ScTiNi₄Al₂ (#187) by SevenNet-l3i5 (machine-learned potential) → c44 39.80 GPa, Voigt-Reuss-Hill Poisson ratio ν_VRH 0.360, polycrystalline longitudinal sound velocity 6.135 km s⁻¹, shear sound speed (polycrystalline) 2.871 km s⁻¹, Debye temperature derived from elastic moduli 400.0 K
stannite Cu2HgGeS4 (I-42m), +2% biaxial strain in the (100) plane by r²SCAN → cell volume per atom 20.2 Å^3/atom; vs experiment: unstrained Cu2HgGeS4 (I-42m): volume 19.84 Å³/atom (diffraction)
GeAt2 (P63mc) by EV93 → conduction-band effective mass 0.21 m0
GeSb₂S₄ (#160) by r²SCAN+rVV10 → energy difference ΔE with respect to the I4̄m2 phase -50.50 meV atom⁻¹
SiO₂ (#1) by GW (G₀W₀@HSE06) → calculated band gap 9.57 eV; vs experiment: SiO2 (phase not stated): band gap 9.0 eV (indirect)
Y₃FeMg₅ (#189) by SevenNet-l3i5 (machine-learned potential) (remark: not the ground state; doubtful: it relaxed to a cell whose proportions differ from the given one's by over 8%) → lowest ω_opt(Γ) (< 0 if imaginary) 83.45 cm-1
tetragonal TaRu, +1% biaxial (100) strain at constant perpendicular cell length by r²SCAN → spectral reflectance at 589 nm 49.55 %, RI at 589 nm 4.013, extinction coefficient k at 589 nm 2.586, RI at 193 nm 1.344, extinction coefficient k at 193 nm 3.213
CoRh₃As₄S₄ (#146) by r²SCAN → conduction-band effective mass 0.55 m0
In₄AlP₄Sb (#44) by HSEsol → energy at which optical absorption first reaches 10 per micrometre 2.454 eV, spectral reflectance at 589 nm 31.12 %, RI at 589 nm 3.499, extinction coefficient k at 589 nm 0.282, RI at 193 nm 1.400, extinction coefficient k at 193 nm 2.570
Y4Ir3Au (P4/mmm), +2% uniaxial strain along [100] by r²SCAN → cell volume per atom 20.8 Å^3/atom
Ta2W3TiC6 (P4mm) by r²SCAN → a 3.105 Å, unit cell dimension c 13.21 Å, ρ_calc 13.47 g/cm^3, ⟨dNN⟩ 2.171 Å
WGeO₄ (#52), +1% equibiaxial strain in (001) by GGA-PBEsol → energy difference ΔE with respect to the unstrained lattice 1.260 meV atom⁻¹, average in-plane stress (tensile positive) 1.726 GPa
ScNi₃B₂ (#191) by vdW-DF2 → D(E) averaged from about 0.2 eV below to about 0.2 eV above EF 0.735 states/eV per atom, modulus of rigidity (Hill average) 83.38 GPa, E_VRH 217.2 GPa, c11 271.4 GPa, c12 125.0 GPa, c13 141.7 GPa
PbMn₂F₆ (#162), in the PbCo₂F₆ lattice by PBEsol+DMFT → largest persistent d-electron local moment in the paramagnet 4.904 Bohr magnetons, maximum equal-time d-shell moment 4.914 Bohr magnetons
2H delafossite AgAlO₂, +4.5% shear deformation between [0001] and [112̄0] by AM05 (remark: doubtful) → mh* (harmonic average over directions) 6.346 m0
CsNa₂AsSe₄ (#121) by PET-MAD-S 1.6+D3(BJ) (machine-learned potential) (remark: without LO-TO splitting) → highest Γ-point phonon frequency 285 cm-1
C17H10N5O8Se4 (P-1), on the lattice of C17H10N5O8S4 by rVV10 → mh* (harmonic average over directions) 1.934 m0, modulus of rigidity (Hill average) 6.70 GPa, E_VRH 17.98 GPa, Voigt-Reuss-Hill Poisson ratio ν_VRH 0.341
beta-Sn, +6.75% shear deformation between [110] and [001] by HSE → D(E) averaged from about 0.2 eV below to about 0.2 eV above EF 0.421 states/eV per atom, mean Fermi velocity ⟨vF⟩ 13.98 10⁵ m/s
ZrIrAs (P-43m) by GGA-PBEsol → D(E) averaged from about 0.4 eV below to about 0.4 eV above EF 0.537 states/eV per atom, modulus of rigidity (Hill average) 37.35 GPa, E_VRH 103.1 GPa, highest Γ-point phonon frequency of the simulation cell 274.1 cm-1, configurational energy (F4̄3m ordering taken as zero) 395.5 meV atom⁻¹, Voigt-Reuss-Hill Poisson ratio ν_VRH 0.380
Sr2UCu2S5 (C2/m), +3% shear strain between [001] and [010] by optPBE-vdW → maximum local spin moment 1.976 Bohr magnetons
Cd₆STe₅ (#12) by MACE-MPA-0 (machine-learned potential) → cell volume per atom 28.7 Å^3/atom
Rh₃Co₁₃ (#35), -2% equibiaxial strain in (010) by GGA-PBEsol → a 4.959 Å, lattice parameter b 8.162 Å, unit cell dimension c 8.500 Å, ρ_calc 10.38 g/cm^3, ⟨dNN⟩ 2.408 Å, minimum first-shell distance around Rh 2.474 Å
AgCuHgGeTe4 (Ama2) by PET-OMat-S (machine-learned potential) (remark: without LO-TO splitting) → highest Γ-point phonon frequency 179 cm-1
In₄AlN₃As₂ (#8) by TM → D(E) averaged from about 0.2 eV below to about 0.2 eV above EF 0.075 states/eV per atom
W₆CoPtNi₄ (#38), in the Fe₆CoPtNi₄ lattice by GGA-PBEsol → ⟨dNN⟩ 2.472 Å, average distance from the W site to its 12 nearest neighbors 2.518 Å
SrMg₆Zn₄ (#187) by GGA-PBEsol → bulk modulus B0 45 GPa
NiAu₂ (#65), Cmmm-ordered by r²SCAN → cell volume per atom 15.3 Å^3/atom
Ti₅MoRu₄ (#123) by BEEF-vdW (remark: doubtful: it includes the strain energy of another functional's geometry) → ΔHf -0.61 eV atom⁻¹
Mn2Fe5Co (P4mm) by MEAM (force field) → lowest ω_opt(Γ) (< 0 if imaginary) 103.5 cm-1
La₂LuAg (#139) by r²SCAN → cell volume per atom 29.8 Å^3/atom
CH3N3O2S (P-1), at 0.5 GPa by rVV10 → cell volume per atom 10.8 Å^3/atom; vs experiment: CH3N3O2S (P-1) at ambient pressure: volume 11.45 Å³/atom (120 K, diffraction)
CuCrTe2 (R-3m), at 8 GPa by SevenNet-0 (machine-learned potential) (remark: doubtful: it relaxed to a cell whose proportions differ from the given one's by over 8%) → cell volume per atom 19.6 Å^3/atom